Formula & Space group & Case & Functional & net magnetic moment μ [Bohr magnetons per atom] & lab value \\
\hline
stannite copper manganese tin sulfide & I-42m, no. 121 & - & optB86b-vdW & 0.60 & saturation moment per atom 0.5875 μB (in a saturating field, 1.4 K, vibrating-sample magnetometry) \\
Eu1 Ge4 Ir6 & P-6m2, no. 187 & - & PBE+U & 0.63 & - \\
Fe1 Mg1 O2 & R-3m, no. 166 & +0.8% equibiaxial strain in (0001) & DFT (PBEsol) & 1.00 & - \\
Fe1 Mn1 Ni2 & P4/mmm, no. 123 & - & DFT (r2SCAN) & 2.02 & - \\